{"compound": "AuAg4", "space_group": "I4/m", "method": "HSE06", "calculated band gap [eV]": 0.00}
{"compound": "monoclinic Li2 S6 Si1 Y2", "space_group": "#9", "method": "r²SCANh", "calculated band gap [eV]": 3.46}
{"compound": "tetragonal Ag3 Cu1 Te8 Tl4", "space_group": "#81", "method": "PBEsol", "calculated band gap [eV]": 0.00}
{"compound": "orthorhombic Lu3 Nb1 O7", "space_group": "#62", "experiment": "Lu3 Nb1 O7 (alloy, Fm-3m): band gap = 3.8 eV (absorption edge in optical transmission)", "method": "DD-r²SCANH", "calculated band gap [eV]": 5.01}
{"compound": "hexagonal radium oxide", "space_group": "#194", "method": "HSE06", "calculated band gap [eV]": 3.34}
{"compound": "rhombohedral Bi1 Cl6 Li2 Tl1", "space_group": "#148", "method": "WC", "calculated band gap [eV]": 3.25}
{"compound": "orthorhombic Fe1 Mo1 O6 Te1", "space_group": "#18", "method": "HSE06", "remark": "not the ground state", "calculated band gap [eV]": 1.97}
{"compound": "tetragonal Ag4 Ni1 Pt5", "space_group": "#123", "system": "with the lattice vectors of Pt₅NiZn₄", "method": "BEEF-vdW", "calculated band gap [eV]": 0.00}
{"compound": "C6Br6", "space_group": "P21/c", "system": "+1.5% biaxial strain in the (100) plane, other dimensions held", "method": "HSE06+D3", "calculated band gap [eV]": 3.63}
{"compound": "cubic tricopper phosphide", "space_group": "#221", "method": "evGW0@PBEsol", "calculated band gap [eV]": 0.99}
{"compound": "hexagonal Mo1 Ru1 Si1", "space_group": "#187", "system": "with the lattice vectors of MoRuGe", "method": "HSE06", "calculated band gap [eV]": 0.00}
{"compound": "orthorhombic dicobalt carbide", "space_group": "#58", "method": "r2SCAN", "calculated band gap [eV]": 0.00}